[DFT (PBE)] WMoN2 [C2/m], -1% uniaxial strain along [010]: unit-cell parameter a = 12.53 angstrom, unit cell dimension b = 2.826 angstrom, c = 7.598 angstrom, density ρ = 12.68 g/cm3, average nearest-neighbour interatomic distance = 2.170 angstrom, min. W–1NN distance = 2.155 angstrom
[DFT (PBEsol)] Ga2AlAs3 [No. 44]: unit-cell parameter a = 4.028 angstrom, unit cell dimension b = 12.07 angstrom, c = 5.681 angstrom, density ρ = 4.705 g/cm3, average nearest-neighbour interatomic distance = 2.461 angstrom, min. As–1NN distance = 2.458 angstrom
[DFT (PBE)] B2NP [No. 160]: unit-cell parameter a = 2.914 angstrom, c = 14.47 angstrom, density ρ = 3.118 g/cm3, average nearest-neighbour interatomic distance = 1.694 angstrom
[DFT (PBE)] CoPtCu6 [P-6m2], -1.5% biaxial strain in the (0001) plane: unit-cell parameter a = 5.135 angstrom, c = 4.286 angstrom, density ρ = 10.78 g/cm3, average nearest-neighbour interatomic distance = 2.544 angstrom, min. Pt–1NN distance = 2.567 angstrom, maximum first-shell bond length around platinum = 2.621 angstrom
[DFT (PBE)] GeSiO4 [No. 65], +1% uniaxial strain along [100]: unit-cell parameter a = 6.188 angstrom, unit cell dimension b = 6.210 angstrom, c = 2.791 angstrom, density ρ = 5.101 g/cm3, average nearest-neighbour interatomic distance = 1.829 angstrom, min. O–1NN distance = 1.805 angstrom
[DFT (PBE)] Ta2ZnSn [No. 47], -0.8% biaxial strain in the (001) plane: unit-cell parameter a = 2.892 angstrom, unit cell dimension b = 4.291 angstrom, c = 5.794 angstrom, density ρ = 12.61 g/cm3, average nearest-neighbour interatomic distance = 2.838 angstrom, min. Ta–1NN distance = 2.784 angstrom
[DFT (PBE)] Pb2SnHfO6 [No. 160], -4.5% uniaxial strain along [11-20]: unit-cell parameter a = 5.866 angstrom, c = 14.77 angstrom, density ρ = 9.439 g/cm3, average nearest-neighbour interatomic distance = 2.125 angstrom, min. O–1NN distance = 2.018 angstrom, maximum first-shell bond length around oxygen = 2.174 angstrom
[DFT (PBEsol)] LaRhSn [P-62m]: unit-cell parameter a = 7.411 angstrom, c = 4.211 angstrom, density ρ = 8.967 g/cm3, average nearest-neighbour interatomic distance = 2.892 angstrom [measured: a = 7.479, c = 4.217 Å (ZrNiAl type, X-ray powder diffraction)]
[DFT (PBE)] CdPbP2 [No. 115], at 2 GPa: unit-cell parameter a = 4.244 angstrom, c = 5.963 angstrom, density ρ = 5.900 g/cm3, average nearest-neighbour interatomic distance = 2.571 angstrom, average P-site bond length (4 nearest neighbors) = 2.594 angstrom
[DFT (PBEsol)] La2ReO5 [No. 87]: unit-cell parameter a = 8.893 angstrom, c = 5.961 angstrom, density ρ = 7.665 g/cm3, average nearest-neighbour interatomic distance = 2.103 angstrom, min. O–1NN distance = 1.931 angstrom, maximum first-shell bond length around oxygen = 2.392 angstrom
[DFT (PBEsol)] Sc5In2N7 [C2/m], +0.8% biaxial strain in the (010) plane: unit-cell parameter a = 14.06 angstrom, unit cell dimension b = 3.194 angstrom, c = 7.850 angstrom, density ρ = 5.611 g/cm3, average nearest-neighbour interatomic distance = 2.237 angstrom, min. Sc–1NN distance = 2.208 angstrom
[DFT (PBEsol)] SrMn2Sb2 [No. 164] (remark: not the ground state; doubtful): unit-cell parameter a = 4.237 angstrom [measured: a = 4.58, c = 7.73 Å (single crystal, 120 K, single-crystal XRD)]